When tetragonal HfO₆Sr₂Ti [I4/m] (-1% (001) biaxial strain) is calculated with vdW-DF2, the energy relative to the unstrained structure is 2.430 meV per atom and the average in-plane stress (σxx + σyy)/2 (tensile > 0) is -2.833 GPa.
When orthorhombic Li₂O₇P₂Pd [Imma] is calculated with DFT (PBE), the heat of formation is -1.98 eV per atom.
When tetragonal AlLu₂MnO₆ [P4/mmm] is calculated with DFT-LDA (remark: doubtful), the magnetic moment per atom is 0.21 Bohr magnetons per atom.
When orthorhombic GeO₆Si₂ [C222] (+2% (010) biaxial strain) is calculated with DFT (PBEsol), the theoretical electronic band gap is 4.50 eV.
We ran GFN1-xTB (tight binding) on monoclinic Ge₅Si₄Sn [Cm] (+0.8% strain applied along the [001] axis) and found that its V/N is 24.0 Å3/atom.
We ran WC on AuAgAl [R3m] (+1.2% shear strain between [0001] and [11-20]) and found that its theoretical electronic band gap is 0.00 eV.
When rhombohedral BiNa₆P [R3̄m] (ε_biax = +3.6% in the (0001) plane, all other strains zero) is calculated with HSE06 hybrid DFT, the theoretical minimum direct energy gap is 0.334 eV.
When AuGaI4 [C2/m] (at 3 GPa) is calculated with PBE+D3(BJ), the cell length a is 13.24 Å, the b is 3.974 Å, the lattice parameter c is 7.149 Å and the ρ_calc is 7.186 g/cm^3.
When a 2D sheet of BiSSbTe₂ is calculated with HSE06@PBE (remark: doubtful), the conduction band minimum below the vacuum level is 3.96 eV.
When hexagonal CLi₆Se [P6̄m2] (under 12 GPa) is calculated with DFT (PBEsol), the density of electronic states g(E) within roughly 0.2 eV on either side of the Fermi level is 0.104 states/eV per atom.
When rhombohedral germanium telluride is calculated with DFT (PBE), the V/N is 27.9 Å3/atom. Measurements on GeTe (Fm-3m) find a volume of 27.16 Å³/atom (diffraction).
When orthorhombic CoF₆MgRb [Imma] is calculated with PBE+U, the magnetic moment per atom is 0.00 Bohr magnetons per atom.
When tetragonal InLi₂Sb [P4/mmm] is calculated with PBE+D3(BJ), the density of electronic states g(E) within roughly 0.2 eV on either side of the Fermi level is 0.279 states/eV per atom and the mean Fermi velocity ⟨vF⟩ is 10.49 10⁵ m/s.
We ran PBE+D3(BJ) on trigonal tellurium [P3₁21] (-0.8% (0001) biaxial strain) (remark: without LO-TO splitting) and found that its highest Γ-point phonon frequency is 127 1/cm. Experiment gives unstrained Te (P3221) a highest zone-centre phonon of 142 cm⁻¹ (Raman).
When a 2D sheet of MoSeTe (-1.2% in-plane biaxial strain) is calculated with HSE06@PBE (remark: doubtful), the E_vac − E_VBM is 5.59 eV.
We ran r2SCAN meta-GGA on fcc platinum and found that its density of electronic states g(E) within roughly 0.2 eV on either side of the Fermi level is 1.775 states/eV per atom and its mean Fermi velocity ⟨vF⟩ is 4.184 10⁵ m/s.